DFT results

A neutral Cu interstitial in Zr3Ge3N8 (space group C2) (28-atom cell) was studied in PBE, where its calculated maximum gap around the Fermi energy equals 1.157 eV and its calculated E$_{LUMO}$ − E$_{HOMO}$ equals 0.000 eV.
The (001) surface plane of ThGe$_2$ (thorium digermanide) (space group Cmcm) (t$_{film}$ = 4.0 Å) was studied in PET-MAD-S 1.6 (machine-learned potential), where its surface energy γ equals 0.97 J/m².
Within HSE06, the (110) surface of YScN2 (space group P4/mmm) (4.7 Å film) is found to have an E$_{vac}$ − E$_{CBM}$ of 1.93 eV.
Within vdW-DF-C09, P4S3Se3 (space group Cm) is found to have a near-Fermi-level density of states (DOS, window half-width ≈ 0.4 eV) of 0.117 states/eV per atom.
A sheet of In2TeSe (space group R3m) (1 layer) was studied in PBE+D3(BJ) (remark: doubtful), where its ionization potential (IP) equals 5.61 eV.
Measurements on bulk SiO2 (P42/mnm) find an optical gap of 8.75 eV (single crystal, 290 K, optical absorption threshold). Within HSE06@PBE, the (100) surface plane of rutile-type silicon dioxide (t$_{film}$ = 14.7 Å) is found to have a calculated minimum direct band gap of 6.679 eV.
Experimentally, B6P (R-3m) has a band gap of 3.35 eV. Within PBE, B$_6$P (boron subphosphide) (space group R$\bar{3}$m) is found to have a calculated maximum gap around the Fermi energy of 2.480 eV and a calculated E$_{LUMO}$ − E$_{HOMO}$ of 2.480 eV.
Within PBE, CaWO$_4$ (calcium tungsten oxide) (space group I4$_1$/amd) is found to have a calculated band gap of 4.33 eV.
Within PET-MAD-S 1.6 (machine-learned potential), the (100) surface of CuInSe2 (space group Pmn21) (6.2 Å film) is found to have a surface energy γ of 0.38 J/m².
A (110) surface slab of CoSi$_2$ (cobalt disilicide) (roughly 8 Å in thickness, outermost Si sites occupied by Cu) was studied in LDA, where its near-Fermi-level density of states (DOS, window half-width ≈ 0.2 eV) equals 0.787 states/eV per atom and its largest local magnetic moment (spin contribution) equals 0.001 μ_B.
Within LDA, Sb substituting for As in a sheet of As (1 in 32) (remark: doubtful: the cells may differ in a second way, such as a distortion that only some of them made, so their differences needn't come from the stated change) is found to have a calculated E$_{LUMO}$ − E$_{HOMO}$ of 0.122 eV.
A neutral $\mathrm{In_{Al}}$ center in ordered Al$_{0.25}$In$_{0.75}$P (space group P$\bar{4}$3m) (32 atoms per supercell, pure elements as reference) was studied in PBEsol+D3 (remark: doubtful: it includes the strain energy of another functional's geometry), where its formation energy equals 0.68 eV.
The (101) surface plane of L10 AgAu (space group P4/mmm) (t$_{film}$ = 9.6 Å) was studied in PBE, where its surface energy γ equals 0.77 J/m².
Within PBEsol, the (11$\bar{2}$0) surface plane of Hf$_2$Ti$_2$C$_3$N (space group R$\bar{3}$m) (t$_{film}$ = 7.9 Å) is found to have a work function Φ of 3.73 eV.
A sheet of W2Mo2STe7 (space group Pm) (1 layer) was studied in PBE+D3(BJ), where its calculated band gap equals 0.00 eV.
Within HSE03, the (11-20) surface of SnGeSeTe (space group R3m) (4.2 Å film) is found to have an E$_{vac}$ − E$_{CBM}$ of 3.75 eV.
Within PBE+D3, Cd$_3$F$_2$Br$_2$Cl$_2$ (space group Fmmm) is found to have a formation enthalpy of -1.31 eV atom⁻¹.
The (100) surface plane of Co-Cu-Al compound CoCuAl$_2$ (space group Pmn2$_1$) (t$_{film}$ = 4.1 Å) was studied in PET-OMat-S (machine-learned potential), where its surface energy γ equals 1.37 J/m².
Within PBEsol, a $\mathrm{In_{Ti}}$ center in BaSrTiSnO$_6$ (space group I$\bar{4}$) (substitution level 1/4) is found to have a calculated maximum gap around the Fermi energy of 3.070 eV and a calculated E$_{LUMO}$ − E$_{HOMO}$ of 0.000 eV.
As measured, WS2 (R3m) has an ionisation energy of 5.74 eV (film, 1 layer). A 2D sheet of 2H-tungsten disulphide (3-layer stack) was studied in HSE06@PBE, where its ionization potential (IP) equals 5.42 eV.
hafnium vanadium oxide (HfVO$_4$) (space group Pmn2$_1$) was studied in PBE, where its largest local magnetic moment (spin contribution) equals 1.042 μ_B.
Within MACE-MPA-0 (machine-learned potential), a neutral $\mathrm{Au_{Sb}}$ center in gold beryllium antimonide (AuBeSb) (space group Cmc2$_1$) (24 atoms per supercell, pure elements as reference) is found to have a formation energy of 0.64 eV.
A neutral $\mathrm{Y_{La}}$ center in LaYO$_3$ (lanthanum yttriate) (space group C2/m) (30-atom simulation cell) was studied in PBE, where its calculated maximum gap around the Fermi energy equals 3.920 eV and its calculated E$_{LUMO}$ − E$_{HOMO}$ equals 3.920 eV.
The (11$\bar{2}$0) surface plane of palladium platinum telluride (PdPtTe$_2$) (space group P$\bar{3}$m1) (t$_{film}$ = 10.5 Å) was studied in WC, where its near-Fermi-level density of states (DOS, window half-width ≈ 0.2 eV) equals 0.587 states/eV per atom.